Calculated properties

At the r2SCAN+rVV10 level, Li$_{2}$InGa$_{2}$Si$_{2}$As (space group P3m1) shows a theoretical least direct gap of 0.65 eV.

According to Boltzmann equation in the hybrid HSE06, AgGa$_{2}$Si$_{2}$AsP$_{4}$ (space group C2) has a share of the lattice thermal conductivity that is tunnelling between modes at 300 K by the Boltzmann equation in HSE06 of 1.11 %, a ratio of the best direction's lattice thermal conductivity to the worst's at 300 K by the Boltzmann equation in HSE06 of 1.07, a lattice thermal conductivity in its worst direction at 300 K by the Boltzmann equation in HSE06 of 11.78 W/(m K), a mean width of the phonons, as a share of their frequency, at 300 K by the Boltzmann equation in HSE06 of 0.67 %, a mean lattice thermal conductivity at 300 K by the Boltzmann equation in HSE06 of 12.07 W/(m K) and a mean lattice thermal conductivity in HSE06 at 300 K in grains of 50 nm of 2.8 W/(m K).

At the HSE06 hybrid DFT level, ScOF (space group Pmn2$_{1}$) shows a theoretical least direct gap of 6.43 eV.

At the AMSET without the carriers' screening of phonons (r2SCAN's bands fitted to HSE06's, with spin-orbit coupling) level, ZrSn$_{2}$Se$_{4}$ (space group C2/m) shows a share of polar phonons in the pure crystal's scattering of electrons at 900 K of 96 %, a ratio of the best axis's peak power factor with electrons at 900 K by AMSET to the worst axis's at that doping of 116.5, a peak power factor with electrons at 900 K by AMSET along the best axis of 26.2 μW/(cm K²), a conductivity with 10¹⁹ electrons per cm³ at 900 K by AMSET of 8 S/cm and a mobility with 10¹⁹ electrons per cm³ at 900 K by AMSET of 5 cm²/(V s).

At the r2SCAN+U level, Cs3CuO3 (space group Pbca) shows an energy of formation of -1.15 eV/atom.

At the the Boltzmann equation for a metal (on r2SCAN's electron-phonon coupling, with PBEsol's spin-orbit correction) level, Zr$_{2}$ReCN (space group P4/nmm) (spin-orbit: if heavy) shows a phonon-limited resistivity at 300 K in r2SCAN, with any correction for spin-orbit coupling of 18.08 μΩ cm, a phonon-limited resistivity at 300 K along the best direction in r2SCAN, with any correction for spin-orbit coupling of 12.66 μΩ cm, a ratio of the highest to the lowest resistivity by direction in r2SCAN, with any correction for spin-orbit coupling of 9.94, a mean free path of electrons at 300 K in r2SCAN, with any correction for spin-orbit coupling of 10.1 nm, a Drude lifetime of the electrons at 300 K in r2SCAN, with any correction for spin-orbit coupling of 13.8 fs and a resistivity at 300 K of a square wire 8 nm wide in r2SCAN, with any correction for spin-orbit coupling of 29.3 μΩ cm.

According to r2SCAN meta-GGA, Zn3N2 (space group Ia-3) has a shear modulus of 66 GPa and a Young's modulus of 172 GPa.

According to r2SCAN+U, Na$_{3}$Li$_{2}$Cu$_{3}$Ti$_{4}$O$_{12}$ (space group C2/m) has an electronic permittivity of 4.89, a lowest optical vibration at Γ of 51 cm⁻¹, a highest vibration at Γ, with the longitudinal shift of 778 cm⁻¹ and a lowest polar vibration of 51 cm⁻¹.

At the r2SCAN+rVV10 level, SrSnN2 (space group R-3m) shows a density of 6.78 g/cm³ and a cohesive energy of 4.24 eV/atom.

According to r2SCAN+rVV10, Pb$_{2}$MgS$_{3}$ (space group P4/mmm) has an energy of formation of -0.89 eV/atom.

According to r2SCAN+U, LiMoO$_{2}$ (space group I4$_{1}$/amd) has a largest atomic moment of 1.66 μB, a magnetisation of 0.00 T and a lead of parallel spins over the best other order of -235 meV per magnetic atom.

According to r2SCAN+U, Pb$_{2}$CrOsO$_{6}$ (space group R-3) has a net moment of 0.00 μB/atom.

At the HSE06 hybrid DFT level, NaAg$_{3}$Zn$_{2}$Si$_{2}$Se$_{8}$ (space group P-4) shows a theoretical band gap of 2.26 eV.

At the r2SCAN+rVV10 level, Bi3ScS6 (space group R-3) shows a density of 5.51 g/cm³, an energy above competing phases of 62 meV/atom and a cohesive energy of 3.86 eV/atom.

At the r2SCAN meta-GGA level, LaRuOsB$_{2}$ (space group F222) shows an energy of formation of -0.56 eV/atom.

According to r2SCAN meta-GGA, TiP (space group P6$_{3}$/mmc) (spin-orbit: if heavy) has a resistivity at 300 K of a square wire 8 nm wide in r2SCAN, with any correction for spin-orbit coupling of 43.5 μΩ cm and a product of density and phonon-limited resistivity at 300 K of 119.2 μΩ cm g/cm³.

According to HSE06 hybrid DFT, Pd$_{3}$GeO$_{8}$ (space group R-3m) has a theoretical band gap of 3.00 eV.

At the r2SCANh level, Li2CaSnGeTe4 (space group Cm) shows a volume of 28.4 Å³/atom.

At the r2SCAN+rVV10 level, Pt$_{7}$Hf$_{6}$SnS$_{28}$ (space group R-3) shows a bulk modulus of 41 GPa.

At the r2SCAN+rVV10 level, BaBi$_{2}$ (space group I4/mmm) shows a density of 7.48 g/cm³, an energy above competing phases of 126 meV/atom, a cohesive energy of 3.11 eV/atom and a states at Fermi level of 0.39 per eV per atom.

According to Boltzmann equation in the hybrid HSE06, VF2 (space group Pa-3) (temperature: 300) has a mean width of the phonons, as a share of their frequency, at 300 K by the Boltzmann equation in HSE06 of 0.99 % and a share of the lattice thermal conductivity that is tunnelling between modes at 300 K by the Boltzmann equation in HSE06 of 2.58 %.

According to r2SCAN+rVV10, TeSeO$_{4}$(201) (space group P4$_{2}$/m) has an ionization energy of 7.45 eV.

According to a photodiode's simulation (drift-diffusion, with HSE06's gap and AMSET on r2SCAN's bands), SiCH3 (space group P-3) (wavelength: 355, thickness: 2000, diameter: 50, bias: 3, gap: HSE06, bands: semilocal) has a quantum efficiency at 355 nm of 100 %.

According to r2SCAN meta-GGA, the (0001) surface of Si2Te3 (space group P-3) has a surface energy of 0.02 J/m2.

At the r2SCAN+rVV10 level, TlLaIn$_{4}$I$_{8}$ (space group I-4) shows a volume of 38.3 Å³/atom.

According to r2SCAN meta-GGA, wurtzite-derived ZnTiN$_{2}$(100) has a surface energy of 1.73 J/m2.

At the r2SCAN meta-GGA level, Si$_{4}$ON$_{4}$(210) (space group Pmc2$_{1}$) shows a surface energy of 2.19 J/m2.

According to HSE06 hybrid DFT, BiSbSeS3 (space group C2/m) has a theoretical least direct gap of 1.71 eV.

At the r2SCAN meta-GGA level, RuPdAl$_{2}$ (space group P4/mmm) shows a net moment of 0.00 μB/atom.

According to r2SCAN+rVV10, SeO2 (space group R-3) has a volume of 14.6 Å³/atom. Experimentally, SeO2 (P42/mbc) has a volume of 14.58 Å³/atom (139 K, diffraction).

According to r2SCAN+rVV10, SrO$_{2}$ (space group Pa-3) has an energy of formation of -2.04 eV/atom. Measurements on SrO2 (I4/mmm) find a formation enthalpy of -2.216 eV/atom (298 K).

At the DFT (PBEsol) level, YTh$_{3}$Si$_{8}$ (space group P-4m2) shows a density of 7.11 g/cm³, an energy above competing phases of 24 meV/atom and a states at Fermi level of 0.62 per eV per atom.